Crystal; Symmetry; System; measured; Theory; Remark; Result
Bi1 Ca6 Cl6 P1; P4/mmm; -; -; HSE06@PBE; -; "calculated largest energy gap near the Fermi level 2.746 eV; calculated highest occupied to lowest unoccupied eigenvalue gap 2.746 eV"
K3NbO8; I-42m; -; -; PBE0; -; "calculated largest energy gap near the Fermi level 5.334 eV; calculated highest occupied to lowest unoccupied eigenvalue gap 5.334 eV"
Al3 In1 N4; P-43m; neutral vacant nitrogen site, 32-atom host supercell; -; PBE; doubtful: the moment doesn't fit the electron count, so bands are partly filled on this k-mesh; "calculated largest energy gap near the Fermi level 2.497 eV; calculated highest occupied to lowest unoccupied eigenvalue gap 0.000 eV"
O6 Te1 Zn3; R3; neutral vacant tellurium site, 40-atom host supercell; -; PBEsol; -; "calculated largest energy gap near the Fermi level 1.270 eV; calculated highest occupied to lowest unoccupied eigenvalue gap 0.000 eV"
Hg1 Se1 Te2 Zn2; P3m1; manganese incorporated on the zinc sublattice (next to 3 Se and 1 Te), substitution level 1/8; -; PBE0; -; "calculated largest energy gap near the Fermi level 1.448 eV; calculated highest occupied to lowest unoccupied eigenvalue gap 1.448 eV"
Ga2AlP3; P3m1; neutral Al-on-Ga antisite (site 3 of 4), 48-atom cell; -; HSE06; -; "calculated largest energy gap near the Fermi level 2.228 eV; calculated highest occupied to lowest unoccupied eigenvalue gap 2.228 eV"
C1 O4 Si1; P2; neutral vacant oxygen site (site 3 of 6), 36-atom host supercell; -; PBEsol; -; "calculated largest energy gap near the Fermi level 3.678 eV; calculated highest occupied to lowest unoccupied eigenvalue gap 3.678 eV"
Mg1 N2 Ti1; Pnma; -; -; HSE06; -; "calculated largest energy gap near the Fermi level 1.592 eV; calculated highest occupied to lowest unoccupied eigenvalue gap 1.592 eV"
Au1 Cs1 Se1; Cmcm; -; -; PBE; -; "calculated largest energy gap near the Fermi level 1.719 eV; calculated highest occupied to lowest unoccupied eigenvalue gap 1.719 eV"
Al1 In1 N2; Cm; -; Al0.5In0.5N (alloy, wurtzite, P63mc): optical gap = 2.56 eV (film, sputtered on sapphire, degenerate n-type 10^20-10^21 cm-3, Burstein-Moss shifted); r2SCAN+rVV10; -; "calculated largest energy gap near the Fermi level 1.305 eV; calculated highest occupied to lowest unoccupied eigenvalue gap 1.305 eV"
GaAl2N3; Cm; P substituting for N (site 1 of 6), 1 in 18; GaAl2N3 (alloy, P63mc): band gap = 4.87 eV (film, optical transmittance and reflectance); HSE06@PBE; -; "calculated largest energy gap near the Fermi level 3.395 eV; calculated highest occupied to lowest unoccupied eigenvalue gap 3.395 eV"
Hf1 O4 Zr1; Pc; neutral hafnium-on-zirconium antisite defect, 24-atom host supercell; -; r2SCAN; -; "calculated largest energy gap near the Fermi level 4.510 eV; calculated highest occupied to lowest unoccupied eigenvalue gap 4.510 eV"
Ca3 Cd1 O4; Cmmm; -; -; PBE; -; "calculated largest energy gap near the Fermi level 2.646 eV; calculated highest occupied to lowest unoccupied eigenvalue gap 2.646 eV"
In2 S1 Se1; P-6m2; at a (0001) biaxial strain of +0.8%; -; HSE06; -; "calculated largest energy gap near the Fermi level 1.199 eV; calculated highest occupied to lowest unoccupied eigenvalue gap 1.199 eV"
Cd3 S1 Se2; P3m1; neutral vacant selenium site (site 4 of 4), 36-atom host supercell; -; HSE06@PBE; doubtful; calculated largest energy gap near the Fermi level 1.681 eV
Al2 As1 Sb1; Pmn2_1; phosphorus incorporated on the arsenic sublattice, substitution level 1/8; -; PBE; -; "calculated largest energy gap near the Fermi level 0.804 eV; calculated highest occupied to lowest unoccupied eigenvalue gap 0.804 eV"
ThPdSn; F-43m; La substituting for Th, 1 in 8; -; PBEsol; -; "calculated largest energy gap near the Fermi level 0.330 eV; calculated highest occupied to lowest unoccupied eigenvalue gap 0.000 eV"
Cd3 Hg1 Se4; R3m; neutral vacant mercury site, 32-atom host supercell; -; PBEsol; -; "calculated largest energy gap near the Fermi level 0.346 eV; calculated highest occupied to lowest unoccupied eigenvalue gap 0.000 eV"
Al2 As1 P1; Pmn2_1; -; -; PBEsol; -; "calculated largest energy gap near the Fermi level 1.260 eV; calculated highest occupied to lowest unoccupied eigenvalue gap 1.260 eV"
Al5 In1 N6; P3m1; -; -; HSE06+D3(BJ); -; "calculated largest energy gap near the Fermi level 2.632 eV; calculated highest occupied to lowest unoccupied eigenvalue gap 2.632 eV"
Ga5 In3 Se5 Te3; P3m1; neutral indium-on-gallium antisite defect (site 2 of 5), 48-atom host supercell; -; r2SCAN+rVV10; -; "calculated largest energy gap near the Fermi level 0.297 eV; calculated highest occupied to lowest unoccupied eigenvalue gap 0.297 eV"
Al3 Ga1 N4; P-43m; neutral vacant aluminum site, 32-atom host supercell; Al3 Ga1 N4 (alloy, P63mc): band gap = 5.2 eV (film, doped, 295 K, photoluminescence); HSE06; -; "calculated largest energy gap near the Fermi level 2.324 eV; calculated highest occupied to lowest unoccupied eigenvalue gap 1.177 eV; total spin magnetic moment of the cell 3 μB; largest atomic spin magnetic moment 0.475 μB"
Cd3SeTe2; P3m1; -; -; r2SCAN; -; "calculated largest energy gap near the Fermi level 0.714 eV; calculated highest occupied to lowest unoccupied eigenvalue gap 0.714 eV"
Al3 As4 In1; R3m; -; -; LDA; -; "calculated largest energy gap near the Fermi level 0.627 eV; calculated highest occupied to lowest unoccupied eigenvalue gap 0.627 eV"
bixbyite In2O3; Ia-3; neutral vacant oxygen site, 40-atom host supercell; undoped In2O3 (cubic, Ia-3): band gap = 2.8 eV; HSE06@PBE; -; "calculated largest energy gap near the Fermi level 1.520 eV; calculated highest occupied to lowest unoccupied eigenvalue gap 1.520 eV"
tetragonal LiBO2; -; neutral interstitial hydrogen, 32-atom host supercell; undoped LiBO2 (P21/c): optical gap = 7.56 eV (vacuum-UV transmission cutoff); PBE0@PBE; doubtful; calculated largest energy gap near the Fermi level 4.389 eV
Al2 In1 N6 Y3; P31m; -; -; PBE0; -; "calculated largest energy gap near the Fermi level 2.984 eV; calculated highest occupied to lowest unoccupied eigenvalue gap 2.984 eV"
layered hexagonal AlN; -; silicon incorporated on the aluminum sublattice, substitution level 1/16; undoped AlN (adamantine, P63mc): band gap = 6.2 eV (300 K); PBEsol; -; "calculated largest energy gap near the Fermi level 2.524 eV; calculated highest occupied to lowest unoccupied eigenvalue gap 0.000 eV"
HfSSe; P3m1; Cl substituting for S, 1 in 9; -; PBE+D3(BJ); -; "calculated largest energy gap near the Fermi level 0.609 eV; calculated highest occupied to lowest unoccupied eigenvalue gap 0.000 eV"
Ba3 H6 N2 Se12 Sr1; P-6; phosphorus incorporated on the selenium sublattice (2-fold site), substitution level 1/12; -; PW91; -; "calculated largest energy gap near the Fermi level 0.290 eV; calculated highest occupied to lowest unoccupied eigenvalue gap 0.290 eV"
willemite-II Si3N4; -; bismuth incorporated on the silicon sublattice, substitution level 1/12; undoped Si3N4 (amorphous): band gap = 5.0 eV (stoichiometric); HSE06+D3(BJ); -; "calculated largest energy gap near the Fermi level 1.579 eV; calculated highest occupied to lowest unoccupied eigenvalue gap 0.874 eV; total spin magnetic moment of the cell 0.996 μB; largest atomic spin magnetic moment 0.155 μB"
C6 Si5 Sn1; P3m1; neutral vacant silicon site (site 3 of 5), 48-atom host supercell; -; WC; -; "calculated largest energy gap near the Fermi level 0.545 eV; calculated highest occupied to lowest unoccupied eigenvalue gap 0.000 eV"